First-principles data

Formula  Space group  Case  Method  Remark  Result  lab value
MgGeSb2  R3m, rhombohedral  -  DFT-LDA  -  cell volume per atom 30.9 Å^3/atom  -
YSc3AlN5  R3m  -  MACE-MPA-0+D3(BJ) (machine-learned potential)  -  elastic stiffness c44 145.3 GPa  -
Ag2HgSnSe4  I-42m  -  MACE-MPA-0 (machine-learned potential)  without LO-TO splitting  top zone-centre optical mode 192 cm-1  -
Ba2S3  I41md  -  HSE06@PBE  -  calculated lowest direct band-gap energy E_dir 2.550 eV  -
MgInAlO4  R3m, rhombohedral  -  DFT (PBEsol)  -  hole effective mass m_h* harmonically averaged over directions 2.540 m0  -
CoPtSi4  I41/amd, tetragonal  -  MACE-MPA-0 (machine-learned potential)  -  lowest optical-branch frequency at the BZ center (negative for an imaginary mode) 86.65 cm-1  -
ZrSnSe4  -  sheet  PBE+SOC  -  work function Φ 5.77 eV  -
TiSi3C4  P3m1  -  PET-OMAD-S (machine-learned potential)  -  Voigt–Reuss–Hill shear modulus 110.2 GPa; Young's modulus (Voigt–Reuss–Hill average) 278.1 GPa; elastic stiffness c11 393.0 GPa; elastic stiffness c12 103.5 GPa; elastic stiffness c13 89.00 GPa; elastic stiffness c33 406.1 GPa  -
LaBiFe2O6  R3, rhombohedral  +0.8% biaxial strain in the (0001) plane  HSE06 hybrid DFT  -  calculated band-gap energy 2.47 eV  unstrained LaBiFe2O6 (orthorhombic perovskite, Pnma): band gap = 2.17 eV (ceramic, UV-Vis-NIR diffuse reflectance)
CuSe (cupric selenide)  P42/mmc, tetragonal  -  DFT (PBE)  -  ΔE_f -0.11 eV atom⁻¹  CuSe (P63/mmc): formation enthalpy = -39.6 kJ/mol (at 298 K, by calorimetry)
B3P2N  Cmc21, orthorhombic  -  DFT (PBEsol)  doubtful  mean high-frequency relative permittivity 9.553; zero-frequency electronic refractive index (directional average) 3.091  -
GaAl6As7  I-4m2, tetragonal  -  PET-OMat-S+D3(BJ) (machine-learned potential)  without LO-TO splitting  top zone-centre optical mode 397 cm-1  -
GaYN2  P4/mmm  -  PET-MAD-S 1.6 (machine-learned potential)  -  Voigt–Reuss–Hill shear modulus 119.0 GPa; Young's modulus (Voigt–Reuss–Hill average) 292.0 GPa; elastic stiffness c11 347.4 GPa; elastic stiffness c12 89.68 GPa; elastic stiffness c13 95.92 GPa; elastic stiffness c33 345.4 GPa  -
Pt3Ni3Al2  Pmmm  +0.8% biaxial strain in the (001) plane  DFT (PBE)  -  a-axis length 3.671 angstrom; unit-cell edge length b 3.869 angstrom; c-axis lattice parameter 7.522 angstrom; calculated density 12.67 g/cm^3; mean nearest-neighbour (NN) spacing 2.588 angstrom; d_min(Al–first shell) 2.564 angstrom  -
CdZnS2  P3m1, trigonal  +0.75% uniaxial strain along [1-100]  GLLB-SC  -  calculated lowest direct band-gap energy E_dir 2.528 eV  -
NiAs-type PtSb  P63/mmc  -  PET-OMat-S (machine-learned potential)  -  cell volume per atom 21.4 Å^3/atom  volume = 20.10 Å³/atom (diffraction)
BeZrCTe  R3m, rhombohedral  -  DFT-LDA  doubtful: it includes the strain energy of another functional's geometry  ΔE_f 0.29 eV atom⁻¹  -
Eu2CrGa8  P4/mmm  -  PBE+U  -  max. atomic spin moment m_s 6.670 Bohr magnetons  -
CrFeBAs  Pmn21  on the lattice of CrFeBP  r2SCAN meta-GGA  -  density of electronic states g(E) within roughly 0.2 eV on either side of the Fermi level 0.466 states/eV per atom; spin polarisation near the Fermi level 14.36 %; max. atomic spin moment m_s 1.596 Bohr magnetons  -
CoNi7Si4  P-3m1, trigonal  at 10 GPa  DFT (PBE)  -  density of electronic states g(E) within roughly 0.4 eV on either side of the Fermi level 0.547 states/eV per atom  -
α-tin(II) oxide  -  +0.8% uniaxial strain along [001]  PBE+D3(BJ)  without LO-TO splitting  top zone-centre optical mode 452 cm-1  -
rutile tin(IV) oxide  P42/mnm, tetragonal  -  GW (G₀W₀@PBE)  -  calculated band-gap energy 2.02 eV  band gap = 3.8 eV (rutile, powder, UV-vis-NIR diffuse reflectance)
LaVO3 (lanthanum vanadium trioxide)  Pm-3m, cubic  at 2 GPa  DFT (PBE)  -  cell volume per atom 11.9 Å^3/atom  LaVO3 (Pm-3m) at ambient pressure: volume = 11.96 Å³/atom (diffraction)
Ba2TiSnO6  Fm-3m, cubic  -  DFT-LDA  -  calculated lowest direct band-gap energy E_dir 2.999 eV  -
HfZrS2Se2  -  2D form  r2SCAN meta-GGA  -  calculated band-gap energy 0.93 eV  -
TaWS2Se2  P3m1, trigonal  -3% biaxial strain in the (0001) plane  PBE+D3(BJ)  -  cell volume per atom 18.3 Å^3/atom  -
BAlSb2  P-4m2  +2.4% uniaxial strain along [110], other dimensions held  DFT (PBE)  -  E_strained − E_unstrained 4.192 meV atom⁻¹; stress along the uniaxial loading direction (positive for tension) 2.352 GPa  -
Ga3AlN4  P-43m, cubic  +1% uniaxial strain along [111]  DFT (PBE)  without LO-TO splitting  top zone-centre optical mode 673 cm-1  -
MgZnO2  Cm, monoclinic  +2.4% uniaxial strain along [010], other dimensions held  DFT (PBEsol)  -  electron band mass 0.25 m0  -
Hf2ZrN2  R-3m  -  DFT (PBEsol)  -  calculated band-gap energy 0.00 eV  -
InGaAl2O6  R3, rhombohedral  -0.75% biaxial strain in the (0001) plane  DFT (PBEsol)  -  electron band mass 0.30 m0  -
ZrPtSe4  P2/m, monoclinic  -  optB88-vdW  -  ΔE_f -0.82 eV atom⁻¹  -